Sr12PbBi5PtSc5O36 [P1], (210) surface; r2SCAN (remark: may be polar); surface energy: 1.20 J/m2
V3GaSi5(20-21) surface [P3121, No. 152]; r2SCAN; E_vac − E_F: 4.54 eV
Rb2In6WMo23Se10S14 [Pm, No. 6]; r2SCAN+rVV10; net magnetic moment μ: 0.00 μB per atom
Ni3Ga2GeSi3 [P3m1, No. 156]; r2SCAN; mass per unit volume: 6.29 g/cm3; E_compound − E_competing phases: 60 meV atom⁻¹; cohesive energy (E_coh): 4.47 eV/atom; DOS at E_F: 0.23 per eV per atom
GaMoO3 [R-3, No. 148], ion: Cu, by: interstitial, directions: 1; a search for hops corrected in HSE06 (with a learned potential, which alone relaxed some or all structures) (remark: here with no correction for the supercell's size); lowest barrier to long-range interstitial Cu migration with the HSE06 hybrid functional: 1.41 eV
NiSe [F-43m]; r2SCAN; formation enthalpy: -0.23 eV/atom [experiment: NiSe (phase not stated): formation enthalpy = -14.1 kcal/mol (298 K)]
Na3ScF6 [R-3]; r2SCAN+rVV10; V/N: 13.7 Å^3/atom [experiment: Na3ScF6 (P21/c): volume = 13.20 Å³/atom (diffraction)]
BiAlS2 [P2/c, No. 13]; r2SCAN; theoretical band gap: 0.00 eV
zincblende SnGe; r2SCAN+rVV10; mass per unit volume: 5.59 g/cm3; E_compound − E_competing phases: 29 meV atom⁻¹; cohesive energy (E_coh): 3.73 eV/atom; DOS at E_F: 0.00 per eV per atom
Co9S4 [I4/m, No. 87]; r2SCAN; mass per unit volume: 6.53 g/cm3; E_compound − E_competing phases: 161 meV atom⁻¹; cohesive energy (E_coh): 4.33 eV/atom; DOS at E_F: 0.52 per eV per atom
AlWO4 [P-421m, No. 113]; r2SCAN+U; net magnetic moment μ: 0.00 μB per atom
La2Mg2Zn2HfWO12(010) surface [P2/c, No. 13]; r2SCAN; surface energy: 1.51 J/m2
BeSnAs2 [P-4m2], face: (0 0 1); r2SCAN; area-averaged γ of the equilibrium crystal shape (ECS): 0.82 J/m2; flatness of the Wulff polyhedron: 1.12; elongation ratio of the Wulff shape: 1; Wulff crystal sphericity: 0.94; formation energy of a 5-nanometer particle: -0.094 eV/atom; relative area of the {001} form in the equilibrium morphology: 12 %
K2CdThS4 [P2/m, No. 10]; r2SCAN; bulk modulus B: 43 GPa
BeCdSn2P4 [I-4, No. 82]; r2SCAN; elastic shear modulus: 41 GPa; Young's modulus (Y): 104 GPa
Sr3ZrSi2O9(10-10) surface [P-3m1, No. 164]; r2SCAN; surface energy: 0.51 J/m2
CsGe2SiP3 [Pnma]; r2SCAN+rVV10; net magnetic moment μ: 0.00 μB per atom
olivine lithium iron arsenate; r2SCAN+U; mass per unit volume: 4.27 g/cm3; E_compound − E_competing phases: 7 meV atom⁻¹
Zn38PdO40 [P3m1, No. 156]; HSE06; theoretical band gap with SOC: 2.40 eV; E_compound − E_competing phases: 29 meV atom⁻¹
Ba2LaReO6 [C2/m, No. 12]; r2SCAN; maximum local magnetic moment: 0.89 Bohr magnetons; saturation magnetisation μ_0M_s: 0.00 T; ferromagnetic stabilization energy relative to the lowest competing magnetic order: -13 meV per magnetic atom
LaNiSn3 [Cmmm, No. 65]; r2SCAN; mass per unit volume: 7.53 g/cm3; E_compound − E_competing phases: -26 meV atom⁻¹; cohesive energy (E_coh): 4.26 eV/atom; DOS at E_F: 0.31 per eV per atom
InGa2S3 [C2/c]; r2SCAN+rVV10; mass per unit volume: 4.19 g/cm3; E_compound − E_competing phases: 14 meV atom⁻¹; cohesive energy (E_coh): 3.73 eV/atom
K2PtO2 [I4/mmm, No. 139]; r2SCAN+rVV10; maximum local magnetic moment: 0.71 Bohr magnetons; saturation magnetisation μ_0M_s: 0.00 T; ferromagnetic stabilization energy relative to the lowest competing magnetic order: -9 meV per magnetic atom
MnFe2Ni [P4/mmm], (111) surface; RPBE; DFT-RPBE adsorption energy E_ad of molecularly adsorbed N2: -0.12 eV
TiSn6O8 [F-43m, No. 216]; r2SCAN; V/N: 20.2 Å^3/atom
TiV2O7 [Pa-3]; r2SCAN+U; theoretical min. direct gap: 2.51 eV
Bi31MoAs16S31Cl [Pm, No. 6]; r2SCAN+rVV10; formation enthalpy: -0.30 eV/atom
calcium chloride(100) surface [Pa-3, No. 205]; r2SCAN (remark: perhaps lowered by a distortion); surface energy: 0.32 J/m2
RaCa7W8O32 [C2]; r2SCANh; theoretical band gap: 5.55 eV
Hg2Nb2O7 [Ima2, No. 46]; r2SCAN; net magnetic moment μ: 0.00 μB per atom
In2WO6 [P321, No. 150]; r2SCANh; net magnetic moment μ: 0.00 μB per atom
Hf3Au4Sn4 [Pmn21, No. 31]; r2SCAN; bulk modulus B: 92 GPa